Calculated properties

Crystal  Symmetry  Method  V/N [A^3/atom]  experimental value
Sc6CS5  C2/m  DFT-r2SCAN  17.0  -
Np2TlK3S6  C2/m  r2SCAN+rVV10  27.4  -
C15H11NO  P-1  r2SCAN+rVV10  9.1  -
AcLa2O4Br  P4/mmm  DFT-r2SCAN  20.8  -
CdFe2I2Br6  P-3  r2SCAN+U+rVV10  35.2  -
Zr5Ge3P  P6_3/mcm  DFT-r2SCAN  18.8  -
NiRb2HCl6  C2/m  r2SCAN+U+rVV10  23.5  -
PaCsAs2  R-3m  r2SCAN+rVV10  32.8  -
C18H18Cl2F4N2Pd  P-1  r2SCAN+rVV10  10.3  volume 11.18 Å³/atom (291 K, diffraction)
Au5MgCa  I-4m2  DFT-r2SCAN  19.4  -
VMgBi2O6  P2_1/c  r2SCAN+U  12.1  -
hilgardite-type Eu2B5O9Br  -  DFT-r2SCAN  12.5  volume 12.48 Å³/atom (diffraction)
Al7ZnEu2  P4mm  DFT-r2SCAN  20.4  -
Ni2As  P4/nmm  DFT-r2SCAN  12.4  -
Pd2La2Si3  Cmcm  DFT-r2SCAN  20.2  -
IrCu2Na3O6  C2/m  r2SCAN+U  10.9  -
PdTlF3  Pm-3m  DFT-r2SCAN  15.9  -
Mg2Pd3Au4  C2/m  DFT-r2SCAN  16.4  -
Ga3AuAg4  I4/mmm  DFT-r2SCAN  17.0  -
PdCoLiO4  Imma  r2SCAN+U  10.0  -
TlMg2  P-62m  DFT-r2SCAN  23.0  -
HoMn2  P63/mmc  DFT-r2SCAN  19.7  HoMn2 (Fd-3m): volume 17.58 Å³/atom (diffraction)
Nb4S9Br8  I4mm  r2SCAN+rVV10  27.0  -
Sn2In2Ag7Mg  I4/mmm  DFT-r2SCAN  20.7  -
SnCoSc  P4/nmm  DFT-r2SCAN  19.3  -
Cs2HfCl4F2  C2/m  r2SCAN+rVV10  27.0  -
Zn2Cu4MnTi  P4/mmm  DFT-r2SCAN  13.0  -
Ga2Sr5P6  Pbam  r2SCAN+rVV10  24.9  -
Rb2PaB2O6  R-3m  DFT-r2SCAN  15.3  -
Mg6AgAl  I4/mmm  DFT-r2SCAN  20.6  -
Ba2CdUS5  Cmc21  r2SCAN+rVV10  26.7  -
Cu8Ca3  Im-3m  DFT-r2SCAN  16.7  -